formula & space group & method & cell volume per atom [Å3/atom] & experimental value \\
\hline
hcp Cu & P63/mmc & PET-OMat-S (machine-learned potential) & 11.8 & Cu (Fm-3m): volume 11.79 Å³/atom (293 K, diffraction) \\
O$_6$Si$_2$Sn & C222 & DFT (PBE) & 16.6 & - \\
C1 Mo1 N2 Ta2 & No. 38 & r2SCAN meta-GGA & 11.4 & - \\
ordered CdTe$_{0.25}$S$_{0.75}$ & P$\bar{4}$3m & DFT (PBEsol) & 27.0 & - \\
In4SbAs3 & P-43m & PET-OMat-S (machine-learned potential) & 31.3 & - \\
Ba$_2$H$_6$LiNaPd$_2$ & P$\bar{3}$m1 & MACE-MPA-0 (machine-learned potential) & 15.5 & - \\
HgMg$_3$S$_2$Se$_2$ & P3m1 & DFT (PBEsol) & 25.0 & - \\
O$_8$TaTi$_2$V & P1 & SevenNet-l3i5 (machine-learned potential) & 11.2 & - \\
AlAs$_3$Ga$_3$Sb & R3m & PET-OMat-S (machine-learned potential) & 25.3 & - \\
CdZn3O4 & P3m1 & PET-OMAD-S (machine-learned potential) & 12.8 & - \\
Si6Ge3CSn2 & Cm & r2SCAN meta-GGA & 21.0 & - \\
Al$_2$GaIn$_2$P$_5$ & Cm & GFN1-xTB (tight binding) & 23.5 & - \\
Al3Ag & Pm-3m & DFT (PBEsol) & 16.4 & - \\
As$_2$Ga$_2$InP & P3m1 & r2SCAN meta-GGA & 23.8 & - \\
BaHfO$_6$SrTi & Cm & PW91 & 13.6 & - \\
ilmenite-type LiNbO$_3$ & - & DFT (PBE) & 11.4 & volume 11.26 Å³/atom (diffraction) \\